Q: What does optB86b-vdW give for hexagonal ordered Ti2CS0.5Se0.5 (No. 187)?
A: The near-Fermi-level density of states (DOS, window half-width ≈ 0.4 eV) is 0.327 states/eV per atom.

Q: What does r²SCAN+D4 give for a neutral O vacancy (2-fold site) in KBiO3 (Pn-3) (60-atom cell, from the pure elements)?
A: The defect formation energy is 2.08 eV.

Task: estimate the r2SCAN result for the (100) face of tetragonal Ag2GaBS4 (No. 82) (5.5 Å thick).
Answer: surface energy 0.56 J/m²

Task: estimate the PBEsol result for Ag substituting for Zn in CeZn2Al2 (I4/mmm) (1 in 10) (remark: doubtful).
Answer: electron spin polarization in an energy window around EF 48.34 % and total spin moment ms of the cell 3.089 Bohr magnetons

Q: What does HISS give for the (100) surface of Lu2TlF7 (Cmmm) (3.4 Å film)?
A: The CBM depth below vacuum is 2.83 eV.

Q: What does r²SCAN+D3(BJ) give for a neutral Ca interstitial in CaBiBS4 (P-1) (28-atom cell)?
A: The calculated largest gap near EF is 1.396 eV and the calculated energy separation between the highest filled and lowest empty states is 1.396 eV.

Task: estimate the r2SCAN result for the (101) surface of HfO2 (P42/nmc) (11.7 Å film).
Answer: surface energy 1.34 J/m²

Task: estimate the PET-OMAD-S+D3(BJ) (machine-learned potential) result for triclinic ZrS2IBr (No. 2).
Answer: volume per atom 25.4 Å^3/atom

Task: estimate the r2SCAN result for the point defect In_Si in wurtzite-derived BeSiN2 (substitution level 1/8).
Answer: lattice parameter a 5.048 Å, lattice constant b 5.793 Å, cell parameter along the c axis 4.745 Å, average distance from the impurity site to the 4 nearest atoms 2.058 Å and relative change in volume per atom 4.060 %

Task: estimate the HSE06+D3(BJ) result for the point defect Te_I in triclinic NbSe2IBr (No. 2) (substitution level 1/6) (remark: doubtful).
Answer: calculated largest gap near EF 0.781 eV

Q: What does r²SCAN+D3(BJ) give for triclinic ordered ZrIBr0.25Cl0.75 (No. 1)?
A: The volume per atom is 28.8 Å^3/atom.

Task: estimate the HSE06 result for the point defect H_i[0] in tetragonal Pt4Pd4Bi (No. 139) (27-atom supercell, elemental reference states) (remark: doubtful: it includes the strain energy of another functional's geometry).
Answer: defect formation energy 0.03 eV

Q: What does SOGGA give for rhombohedral Mg4Pd3 (No. 148) (remark: doubtful)?
A: The near-Fermi-level density of states (DOS, window half-width ≈ 0.4 eV) is 0.388 states/eV per atom.

Task: estimate the PBEsol result for Ta2RuPdSn2 (I-42d).
Answer: CBM effective mass 0.80 mₑ

Q: What does HSE06 give for the point defect Ag_Mg (4-fold site) in tetragonal Mg3BN3 (No. 123) (substitution level 1/24) (remark: doubtful: it includes the strain energy of another functional's geometry)?
A: The substitutional energy is 3.81 eV.

Task: estimate the LDA result for monoclinic ordered Ag2Cu2TiSe0.5S3.5 (No. 8) (dopants far apart) (remark: doubtful: it includes the strain energy of another functional's geometry).
Answer: pair association energy (negative favors association) -0.007 eV

Task: estimate the r2SCAN result for tetragonal Al5NP4 (No. 82).
Answer: lattice parameter a 8.266 Å and cell parameter along the c axis 5.239 Å

Task: estimate the r2SCAN result for the point defect Ti_In (4-fold site) in brownmillerite Ba2In2O5 (substitution level 1/8).
Answer: lattice parameter a 16.88 Å, lattice constant b 6.114 Å, cell parameter along the c axis 5.974 Å, average distance from the impurity site to the 4 nearest atoms 1.832 Å and relative change in volume per atom 0.225 %

Q: What does OFR2 give for a neutral Co-on-Ta antisite in TaCo7 (Fm-3m) (32-atom cell, Ta-rich) (remark: doubtful: it includes the strain energy of another functional's geometry)?
A: The defect formation energy is 0.61 eV.

Task: estimate the MACE-MPA-0+D3(BJ) (machine-learned potential) result for tetragonal KLiAgVO4 (No. 82).
Answer: mixing energy relative to KAg2VO4 and KLi2VO4 in the I-42m structure -14.39 meV per atom

Q: What does r2SCAN give for the (100) face of tetragonal ordered ZnS0.2Se0.4Te0.4 (No. 119) (4.1 Å thick)?
A: The VBM depth below vacuum is 5.39 eV.

Q: What does WC give for Pb2SeTe (Imma) (remark: doubtful: it includes the strain energy of another functional's geometry)?
A: The enthalpy of formation is -0.42 eV atom⁻¹.

Task: estimate the HSE06 result for In3Ga2AlN3As3 (Cm) (remark: doubtful: it includes the strain energy of another functional's geometry).
Answer: enthalpy of formation -0.17 eV atom⁻¹

Q: What does PBEsol give for a neutral N-on-Si antisite in Ti5Si3N (P63/mcm) (36-atom cell)?
A: The near-Fermi-level density of states (DOS, window half-width ≈ 0.4 eV) is 0.533 states/eV per atom.

Task: estimate the HSE06+D3 result for a free-standing 2D crystal of monoclinic ordered ZrSe1.5Te0.5 (No. 8) (2L).
Answer: cleavage energy 0.25 J/m²

Task: estimate the PBEsol result for monoclinic Y3Sc2SiTe5 (No. 12).
Answer: volume per atom 28.4 Å^3/atom

Q: What does LDA give for tetragonal ordered BaIn2.5Al1.5 (No. 115)?
A: The near-Fermi-level density of states (DOS, window half-width ≈ 0.4 eV) is 0.306 states/eV per atom.

Q: What does r2SCAN give for the (100) surface of Ni3Cu (Imm2) (3.7 Å film)?
A: The surface energy is 2.27 J/m².

Q: What does HSE06 give for N substituting for C in Ti3TaC2 (P63/mmc) (1 in 16)?
A: The near-Fermi-level density of states (DOS, window half-width ≈ 0.4 eV) is 0.457 states/eV per atom.

Q: What does HSE06+D3(BJ) give for monoclinic Li2IrI2Br4 (No. 12)?
A: The volume per atom is 25.1 Å^3/atom.

Q: What does PBEsol give for the (100) face of alpha-Mg2C3 (13.2 Å thick)?
A: The CBM depth below vacuum is 3.63 eV.

Task: estimate the PBEsol result for CaSnN2 (R-3m).
Answer: calculated bandgap 1.65 eV
In experiments on it, the band gap is 2.3 eV (UV-vis diffuse reflectance).